Task: estimate the HSE06+D3(BJ) result for C28H12F4N4O2S2 [P-1] (at 3 GPa).
Answer: computed smallest direct gap 0.802 eV

Task: estimate the r2SCAN0 result for C12H4Br4O2 [P21/c].
Answer: computed smallest direct gap 2.374 eV

Measurements on Ga2Al3N5 (alloy, P63mc) find a band gap of 5.0 eV (film, 10 K, band-edge photoluminescence peak).
Task: estimate the TASK result for Ga2Al3N5 [Imm2] (+4.5% shear strain between [001] and [100]).
Answer: computed smallest direct gap 4.283 eV

Q: What does LAK give for YGa₃N₄ [No. 25]?
A: The computed smallest direct gap is 2.453 eV.

Q: What does optB88-vdW give for LiSc2BiO6 [R3] (-0.75% biaxial strain in the (0001) plane)?
A: The computed smallest direct gap is 2.596 eV.

Q: What does HSE03 give for AlInSi2Te6 [P312]?
A: The computed smallest direct gap is 1.198 eV.

Experimentally, GaP0.5As0.5 (alloy, F-43m) has a smallest direct gap of 2.04 eV (polycrystal, 1e+17 carriers per cm³, 300 K, electroreflectance).
Task: estimate the HSE06@PBE result for CuPt-ordered Ga₂PAs [No. 160] (1 GPa).
Answer: computed smallest direct gap 1.863 eV

Task: estimate the MN15 result for Cd₃HgS₄ [No. 160] ((112̄0) biaxial strain, ε = +3%).
Answer: computed smallest direct gap 2.529 eV and median energy of the optical transitions 7.789 eV

Task: estimate the SCAN result for BaSrLi₂Sb₂ [No. 164].
Answer: computed smallest direct gap 1.309 eV

Q: What does HSE06 hybrid DFT give for Rb2Hg3Ti2S8 [P-1] (on the lattice of Rb2Hg3Sn2S8)?
A: The computed smallest direct gap is 2.986 eV.

Task: estimate the r2SCAN meta-GGA result for Cd₅SSeTe₃ [No. 160] (cell parameters taken from Hg₅SSeTe₃).
Answer: computed smallest direct gap 0.558 eV

Q: What does PBEsol+U give for Cs₂UO₂I₄ [No. 12]?
A: The computed smallest direct gap is 1.897 eV.

Task: estimate the HSE06@PBE result for NaReO₄ [No. 141].
Answer: computed smallest direct gap 5.626 eV

Task: estimate the MGGAC result for CsCaSbCl₆ [No. 149] ((0001) biaxial strain, ε = +0.5%).
Answer: computed smallest direct gap 4.187 eV

Q: What does DFT-LDA give for Zr₃GeO₈ [No. 121] (uniaxial strain ∥ [001]: -0.8%)?
A: The computed smallest direct gap is 4.089 eV.

Measurements on MgTe (zincblende, F-43m) at ambient pressure find a band gap of 3.4 eV (direct, low temperature).
Task: estimate the B3PW91 result for B3 MgTe (1.5 GPa).
Answer: computed smallest direct gap 3.837 eV